Simulation summary

crystal	symmetry	case	theory	remark	result	expt.
Ba$_2$AuTlO$_4$	P4/mmm	with the lattice vectors of Ba$_2$AuInO$_4$	HSE	doubtful	theoretical lowest direct bandgap 2.067 eV	-
CsRb$_2$BiF$_6$	R3	(0001) biaxial strain, ε = +0.5%	r²SCAN	-	theoretical lowest direct bandgap 5.319 eV	-
LaPbO$_2$Br	I4mm	(001) biaxial strain, ε = +1%	r2SCANh	-	theoretical lowest direct bandgap 4.199 eV	-
wolframite-type GaTaO4	P2/c	+1.2% biaxial strain in the (001) plane	TASK	-	theoretical lowest direct bandgap 4.992 eV	-
RuGa$_2$	Fddd	(100) biaxial strain, ε = +2%	HSE	-	theoretical lowest direct bandgap 1.482 eV; total energy per atom referenced to zero strain 12.83 meV/atom; mean in-plane stress σ$_∥$ (positive = tensile) 7.094 GPa	-
ordered Ga$_{0.2}$Al$_{0.8}$N	Immm	at 3 gigapascals	GW (G₀W₀@r2SCAN)	-	theoretical lowest direct bandgap 5.314 eV	-
RuSi4P4	P1	-	HSE	-	theoretical lowest direct bandgap 2.425 eV	-
Be$_3$N$_2$ (triberyllium dinitride)	P6$_3$/mmc	-	HSE	-	theoretical lowest direct bandgap 6.186 eV	Be3N2 (Ia-3): band gap 3.8 eV (film, ellipsometry)